First-principles data

With MACE-MPA-0 (machine-learned potential), we obtain for ZrSe2 (zirconium selenide) (space group Fm-3m) a volume per atom of 24 Å³/atom.
With optB86b-vdW, we obtain for Mo3ReS8 (molybdenum rhenium sulfide) (space group Pmm2) ((010) in-plane biaxial strain of -1.5%) a computed E_g of 0.0 eV.
With DFT-PBEsol, we obtain for La2TaNbO8 (lanthanum tantalum niobium oxide) (space group C2) ((100) in-plane biaxial strain of -1.5%) a computed minimum direct band gap of 3.852 eV.
With DFT (LDA), we obtain for Ca4Bi2O (calcium bismuth oxide) (space group I4/mmm) an elastic modulus C33 of 95.74 GPa, an elastic modulus C44 of 28.28 GPa, a Poisson's ratio from the Hill-averaged bulk and shear moduli of 0.224, a longitudinal sound velocity v_l (polycrystalline) of 4.208 km s⁻¹, a transverse acoustic velocity v_T in polycrystalline form of 2.510 km s⁻¹ and a Θ_D (elastic) of 283.4 K.
Calculations on NiCoPd2Ge2Si2 (space group Pm) with LAK (remark: doubtful: it includes the strain energy of another functional's geometry) yield a formation energy of -0.1 eV/atom.
With DFT-PBE, we obtain for ordered InP0.8As0.2 (space group I-4) (under an applied pressure of 2 GPa) a volumetric strain of -3.126 %.
With DFT-r2SCAN, we obtain for CaV2Al2O7 (calcium vanadium aluminum oxide) (space group C2/c) a computed gap between occupied and unoccupied bands at the sampled k-points (may overestimate the band gap, reported as 0 below 0.1 eV) of 1.47 eV.
Calculations on intermetallic NbMo (space group Cmmm) with DFT-PBE (remark: without LO-TO splitting) yield a highest Γ-point phonon frequency of 240 1/cm.
Calculations on a 2D sheet of MoSe2 (molybdenum selenide) (at the lattice parameters of MoS2) with rSCAN yield an IP of 5.4 eV.
Calculations on marcasite-type RuAs2 (space group Pnnm) (under uniaxial strain of +0.75% in the [010] direction) with DFT-PBEsol yield an a of 5.417 Å, a lattice parameter b of 6.217 Å, a lattice constant c of 2.966 Å, a theoretical density of 8.341 g/cm3, a ⟨d_NN⟩ of 2.446 Å and a min. Ru–1NN distance of 2.446 Å. Experiment gives RuAs2 (Pnnm) a = 5.41, b = 6.17 Å (on the paper's own axes). Experiment gives unstrained RuAs2 (marcasite, Pnnm) a density of 8.25 g/cm³ (from X-ray cell).
With DFT-PBEsol, we obtain for brookite TiO2 an a of 5.118 Å, a lattice parameter b of 9.169 Å, a lattice constant c of 5.440 Å, a theoretical density of 4.156 g/cm3 and a ⟨d_NN⟩ of 1.875 Å. As measured, TiO2 (Pbca) has a = 5.138 Å (single crystal, 298 K, single-crystal X-ray diffraction, on the paper's own axes) and a density of 4130 kg/m³ (brookite).
With PET-OMat-S (machine-learned potential), we obtain for Heusler MnFe2Al (space group Fm-3m) (remark: not the ground state; without LO-TO splitting) a highest Γ-point phonon frequency of 369 1/cm.
Calculations on rorisite (CaFCl) ((100) in-plane biaxial strain of +3.6%) with DFT (LDA) (remark: doubtful) yield a direction-averaged hole mass m_h (harmonic mean) of 1.542 m_e.
Calculations on YScGa2O6 (yttrium scandium gallium oxide) (space group P-3m1) ((10-10) in-plane biaxial strain of +1.5%) with CHGNet 0.3.0 (machine-learned potential) yield a volume per atom of 12 Å³/atom.
Calculations on AlGa2N3 (aluminum gallium nitride) (space group Cmc21) with DFT-PBEsol yield an a of 9.471 Å, a lattice parameter b of 5.465 Å, a lattice constant c of 5.127 Å, a theoretical density of 5.217 g/cm3, a ⟨d_NN⟩ of 1.907 Å and a min. N–1NN distance of 1.888 Å.
Calculations on ZrNiSi2 (zirconium nickel silicide) (space group Pmc21) with DFT-r2SCAN yield a maximum first-shell Zr–neighbour separation r_max of 3.089 Å.
Calculations on zinc-blende CuBr with DFT-PBE (remark: without LO-TO splitting) yield a highest Γ-point phonon frequency of 120 1/cm. When CuBr (F-43m) is measured, the highest zone-centre phonon is 135 cm⁻¹ (77 K, inelastic neutron scattering).
Calculations on delta-SnAu (shear strain of +1.5% between the [0001] and [11-20] directions) with optB86b-vdW yield a N(E) within ~0.2 eV of E_F of 0.328 states/eV per atom, an average band velocity magnitude at E_F of 11.37 10⁵ m/s, an elastic strain energy of 0.395 meV atom⁻¹ and a shear stress of 0.381 GPa.
Calculations on Ti2N2FBr (space group Pmm2) with GW (G0W0 from PBE) yield a computed E_g of 1.6 eV.
With DFT-PBE, we obtain for NbO2 (niobium oxide) (space group Pbca) ((001) in-plane biaxial strain of -1%) a N(E) within ~0.4 eV of E_F of 0.546 states/eV per atom, an elastic strain energy of 3.283 meV atom⁻¹ and a mean in-plane stress (negative in compression) of -4.609 GPa.
Calculations on ZrSn4S10 (zirconium tin sulfide) (space group P-3m1) with GLLB-SC yield a direction-averaged hole mass m_h (harmonic mean) of 1.156 m_e.
Calculations on Hg2BiCl (mercury bismuth chloride) (space group R3m) with PW91 yield a N(E) within ~0.2 eV of E_F of 0.208 states/eV per atom.
Calculations on LiZnN (lithium zinc nitride) (space group P-43m) with DFT (LDA) yield a formation energy of -0.4 eV/atom. Experiment gives LiZnN (F-43m) a formation enthalpy of -137 kJ/mol (powder, high-temperature oxide melt drop solution calorimetry).
Calculations on TiZrSrBaO6 (space group P4/nmm) with rigid-ion Morse (force field) yield a transverse acoustic velocity v_T in polycrystalline form of 3.966 km s⁻¹ and a Θ_D (elastic) of 553.4 K.
With PBE0, we obtain for B5P3As2 (space group R3m) a computed E_g of 2.4 eV.
Calculations on perovskite TaSrNO2 ((001) in-plane biaxial strain of +1.2%) with DFT-PBEsol yield an a of 5.662 Å, a lattice constant c of 8.157 Å, a theoretical density of 7.991 g/cm3, a ⟨d_NN⟩ of 2.152 Å, a min. Ta–1NN distance of 2.036 Å and a maximum first-shell Ta–neighbour separation r_max of 2.039 Å. In the lab, unstrained TaSrNO2 (tetragonal perovskite, I4/mcm) shows a = 5.702, c = 8.054 Å.
With PET-OMAD-S (machine-learned potential), we obtain for RhHfSiP (space group P4/nmm) a wavenumber of the lowest-lying optical phonon at the Brillouin zone centre (negative if imaginary) of 35.79 1/cm.
Calculations on ReScCaSrO6 (space group F-43m) with MACE-MPA-0 (machine-learned potential) yield a formation energy of -2.8 eV/atom.
Calculations on monoclinic CoSb2 (space group P21/c) (+0.5% uniaxial strain along [100]) with DFT-PBE yield a computed E_g of 0.0 eV. When unstrained CoSb2 (P21/c) is measured, the band gap is 0.17 eV (thermal gap).
Calculations on Cs2RbInF6 (cesium rubidium indium fluoride) (space group Fm-3m) with DFT-PBE yield a computed minimum direct band gap of 5.770 eV.
With rev-vdW-DF2, we obtain for WSn2Se6 (tungsten tin selenide) (space group C2/m) a volume per atom of 25 Å³/atom.
With DFT-PBEsol, we obtain for a 2D sheet of Tl2O (thallium oxide) (strained +1.5% along both in-plane axes) an IP of 4.9 eV.